Computed values

[r2SCAN+D3(BJ)] monoclinic BaH2O7Br2 (space group C2/c), neutral missing bromine atom, relative to the pure elements, supercell of 24 atoms: defect formation energy = 1.35 eV
[r²SCAN] GaAl2N3 (space group P4/nmm), neutral N interstitial, 48-atom cell (remark: doubtful): net spin moment of the cell = 0.500 μB, largest spin moment on one atom = 0.155 μB
[LDA] tetragonal AlZnBaSi2 (space group I-4m2), cobalt substituting for silicon, 10% Co doping: density of states within about 0.4 eV of the Fermi level = 0.347 states/eV per atom
[HISS] Rb2PdH2 (space group I4/mmm), (001) surface, 12.7 Å film: electron affinity = 0.48 eV
[r2SCAN+SOC] Ir7Ga (space group Fm-3m), Hg substituting for Ga, 1 in 4: substitution energy = 2.44 eV
[HSE06] monoclinic In2Sr3As4 (space group C2/m): volume = 30.5 Å³ per atom
[r²SCAN] monoclinic SnPbSSe (space group Cm), aluminum substituting for tin (5-fold site), 1/6 substitution: lattice constant a = 14.77 Å, lattice constant b = 4.124 Å, lattice constant c = 8.507 Å, mean distance from the doped site to its 5 nearest neighbours = 2.511 Å, change in volume per atom = -3.131 %
[HSE12] monoclinic Ru2Ag3LiO6 (space group C2/m), (010) surface plane, film thickness 8.9 Å: calculated band gap = 0.00 eV [experiment: bulk Ru2Ag3LiO6 (C2/m): band gap 0.1 eV (powder, optical conductivity)]